Computed values

xenotime TbPO$_{4}$ by DFT (r2SCAN) -> cell parameter a 6.923 Å, unit cell dimension c 6.042 Å; vs observed: a = 6.941, c = 6.07 Å (diffraction)
MnGeAs2 (I-42d) by r2SCAN+rVV10 (remark: in its own antiferromagnetic order) -> net spin moment 0.00 μ_B/atom
NaV$_{2}$O$_{4}$ (C2/c) by B3LYP -> atomic volume 12.1 A^3/atom; vs observed: volume 11.58 Å³/atom (293 K, diffraction)
gamma′-Fe$_{4}$N by AM05 -> Fe spin moment 2.98 μ_B; vs observed: ordered moment 2 μB (for Fe, face-centre site next to N, approximate)
plattnerite (PbO$_{2}$) by PET-MAD (a learned potential that was trained on r2SCAN), at its own relaxed structure and not DFT's -> atomic volume 14.2 A^3/atom; vs observed: volume 13.88 Å³/atom (diffraction)
KSb$_{5}$S$_{8}$ (Pc) by vdW-DF2 -> ΔE$_{f}$ -0.49 eV/atom
CoP3 (Im-3) by PBE+D3 -> atomic volume 13.9 A^3/atom; vs observed: volume 14.33 Å³/atom (diffraction)
Bi$_{7}$O$_{5}$F$_{11}$ (C2) by DFT-PBEsol -> computed E$_{g}$ (direct) 3.92 eV; vs observed: band gap 4.05 eV (UV-vis diffuse reflectance)
BaCrO4 (Pnma) by optB86b-vdW -> atomic volume 15.2 A^3/atom; vs observed: volume 15.38 Å³/atom (diffraction)
D022 NbAl$_{3}$ by MS2 -> cell parameter a 3.830 Å, unit cell dimension c 8.593 Å; vs observed: a = 3.832, c = 8.597 Å (D0_22, polycrystal, about 0.9 at.% Ni dissolved, X-ray diffraction)
Co$_{2}$Si (Pnma) by PBE+D3 -> Co spin moment 0.33 μ_B
A15 V$_{3}$Ge by rev-vdW-DF2 -> cell parameter a 4.732 Å; vs observed: a = 4.759 Å (β-W type)
CuSiO3·H2O (R-3) by revTPSS -> computed electronic band gap 1.16 eV; vs observed: band gap 3.8 eV (rhombohedral dioptase, hexahydrate, powder, 300 K, UV-VIS reflectance)
Rb$_{3}$Ta$_{2}$AsS$_{11}$ (Cc) by HSE06+D3 -> ΔE$_{f}$ -0.97 eV/atom
Ca3WO6 (P21/c) by r2SCAN+D4 -> computed E$_{g}$ (direct) 3.87 eV
CsCuS$_{6}$ (P$\bar{1}$) by r2SCAN-L -> cell parameter a 7.264 Å, unit-cell parameter b 10.806 Å, unit cell dimension c 11.249 Å, unit cell angle ∠(b, c) 74.43 deg, lattice angle β 85.25 deg, lattice angle γ 78.13 deg
hexagonal close-packed Tc by r2SCAN+rVV10 -> compression modulus 327 GPa; vs observed: bulk modulus 281 GPa
CoPS$_{3}$ (C2/m) by DFT (LDA) -> atomic volume 16.4 A^3/atom
C14 HfAl2 (P63/mmc) by PET-OMATPES (a learned potential that was trained on r2SCAN), at its own relaxed structure and not DFT's -> ΔE$_{f}$ -0.51 eV/atom
rhombohedral S (R-3) by optB88-vdW -> atomic volume 23.4 A^3/atom; vs observed: volume 23.56 Å³/atom (183 K, diffraction)
K$_{2}$PdSe$_{10}$ (Pbam) by hybrid DFT (HSE06) -> computed electronic band gap 1.84 eV
LiGaS2 (Pna21) by hybrid DFT (HSE06) -> cell parameter a 6.560 Å, unit-cell parameter b 7.881 Å, unit cell dimension c 6.237 Å; vs observed: a = 6.516, b = 7.864, c = 6.221 Å (powder X-ray diffraction, on the paper's own axes)
Ba$_{4}$Ru$_{3}$O$_{10}$ (Cmce) by DFT (r2SCAN) -> Ru spin moment 1.08 μ_B; vs observed: ordered moment 1 μB (for Ru, roughly, the largest, on the Ru at the trimers' ends)
TiFe (Pm$\bar{3}$m) by rVV10 -> net spin moment 0.00 μ_B/atom